According to PBEsol, MoWN2 (P4/mmm) (on the lattice of ZrWN2) has a near-Fermi-level density of states (DOS, window half-width ≈ 0.2 eV) of 0.767 states/eV per atom and a mean Fermi velocity ⟨v$_F$⟩ of 5.072 10⁵ m/s.
According to PET-OMat-S (machine-learned potential), Co$_3$Pd (P-3m1) has an incompressibility of 177 GPa.
At the PBEsol level, NaCl-type LiH (ε_[111] = -2%, uniaxial) shows a calculated bandgap energy of 2.74 eV.
At the PBEsol level, InTe (I4/mcm) ((001) plane strained biaxially by +3%) shows a volume per atom of 32.0 Å^3/atom. When unstrained InTe (Fm-3m) is measured, the volume is 29.22 Å³/atom (diffraction).
At the PET-OMat-S (machine-learned potential) level, RuCoAl$_2$ (P4/mmm) shows a lowest optical phonon frequency at Γ (imaginary shown as negative) of 174.8 cm^-1.
According to r²SCAN, Ba$_3$HfTi$_2$O$_9$ (Amm2) (ε_[001] = -1.2%, uniaxial) has an average electron effective mass of 2.01 m_e.
According to PBEsol, PdNi (Pmmn) has a volume per atom of 12.6 Å^3/atom.
According to PBEsol, Y2Ni3PCl (R3m) has a formation energy of -0.68 eV atom⁻¹.
According to TPSS, anti-Ruddlesden–Popper Ca$_4$As$_2$O (uniaxial strain ∥ [001]: +2%, transverse dimensions constant) has a m$_h$* (harmonic average over directions) of 0.327 m_e.
According to SevenNet-0 (machine-learned potential), WGeSi (Cm) (+3% uniaxial strain along [010]) has an energy relative to the unstrained structure of 7.145 meV atom⁻¹ and a σ (uniaxial, tension positive) of 5.316 GPa.
At the LDA level, MoVS3Te (P3m1) (+2.4% biaxial strain in the (0001) plane) shows a magnetic moment of 0.06 μB/atom.
According to rev-vdW-DF2, ordered Ta$_{0.5}$Nb$_{0.5}$Ru (P4/mmm) (+1.6% biaxial (001) strain at constant perpendicular cell length) has a calculated bandgap energy of 0.00 eV.
According to vdW-DF-C09, ScBN$_2$ (P-6m2) (in the AlBN$_2$ lattice) has a near-Fermi-level density of states (DOS, window half-width ≈ 0.2 eV) of 0.446 states/eV per atom and a mean Fermi velocity ⟨v$_F$⟩ of 2.473 10⁵ m/s.
According to PBEsol, Hf$_2$ZrNbO$_8$ (Amm2) ((010) plane strained biaxially by +0.5%) (remark: doubtful: the average over energy may be far from the value at the Fermi level itself, and can even change the other way) has a near-Fermi-level density of states (DOS, window half-width ≈ 0.4 eV) of 0.304 states/eV per atom.
According to revPBE+D3(BJ), AuCuSn$_2$ (P-3m1) has a volume per atom of 20.3 Å^3/atom.
At the PBEsol level, ordered Sc$_{0.6}$In$_{0.4}$N (I4/mmm) ((110) plane strained biaxially by +1.5%) shows an energy relative to the unstrained structure of 5.696 meV atom⁻¹ and an average in-plane normal stress (+ tensile, − compressive) of 5.194 GPa.